Crystal, Space group, Case, Method, Remark, Result, experiment
δ3-MoN, -, "V_Mo× defect (site 2 of 2), 32-atom simulation cell, N-rich chemical potentials", PET-OMAD-S (machine-learned potential), -, defect formation energy 0.3 eV, -
TiZrHfGeO8, No. 82, -, r2SCAN, doubtful: it includes the strain energy of another functional's geometry, enthalpy of mixing ΔH_mix from the I-4 end members HfZrTi2O8 and HfZrGe2O8 -7.364 meV atom⁻¹, -
3R graphite (C), -, "N_C defect, doped with 3.12% nitrogen and biaxially strained by -0.75% in the (0001) plane", rev-vdW-DF2, -, a-axis length 2.447 angstrom; cell parameter along the c axis 9.884 angstrom; avg. dopant–NN distance (3 neighbors) 1.403 angstrom; per-atom volume change ΔV/V_0 -0.763 %, -
RuScBiTiO6, No. 146, -, PBEsol, -, enthalpy of mixing ΔH_mix from the R3 end members TiBiSc2O6 and TiBiRu2O6 -8.152 meV atom⁻¹, -
TiKRbCl6, No. 216, -, HSE03, -, theoretical electronic band gap 3.2 eV, -
NiAs-type BiNi, No. 194, "(10-10)-oriented surface, thickness t = 3.6 Å", PBE, -, DOS within ~0.2 eV of E_F 1.297 states/eV per atom, -
LiC, No. 71, "(100)-oriented surface, thickness t = 5.4 Å", PBE, -, γ_surf 0.5 J/m^2, -
NbTiO4, No. 65, -, PET-OMat-S (machine-learned potential), -, mean atomic volume 11 Å^3/atom, -
dhcp Al, P63/mmc, "(0001) surface, 11.7 Å film", PBEsol, -, DOS within ~0.2 eV of E_F 0.438 states/eV per atom, -
rocksalt MnO, -, "(001)-oriented surface, thickness t = 17.4 Å", vdW-DF-C09, not the ground state, net magnetization 2.3 Bohr magnetons per atom, -
naquite (FeSi), -, -, LDA, -, theoretical gap between the highest occupied and lowest unoccupied levels 0.128 eV, -
Pd3P, -, "(010)-oriented slab, roughly 7 angstroms thick", PBEsol, -, DOS within ~0.2 eV of E_F 0.368 states/eV per atom, -
Al2Se3, No. 9, "He_i× defect, 30-atom simulation cell, Se-rich chemical potentials", rSCAN, doubtful: it includes the strain energy of another functional's geometry, defect formation energy 0.6 eV, -
InMnO3, P63/mmc, "neutral Mn vacancy, 30-atom cell, from the pure elements", PBEsol, not the ground state, defect formation energy 3.0 eV, -
CoPtO2, No. 166, "Fe_Co defect, 1-in-7 replacement", WC, -, DOS within ~0.4 eV of E_F 0.364 states/eV per atom; spin polarization P close to the Fermi level -31.38 %; net spin magnetization integrated over the cell 0.681 Bohr magnetons; maximum local spin moment 0.806 Bohr magnetons, -
4H-CdI2, -, -, PBE+D3(BJ), -, mean atomic volume 35 Å^3/atom, CdI2 (P3m1): volume = 35.48 Å³/atom (diffraction)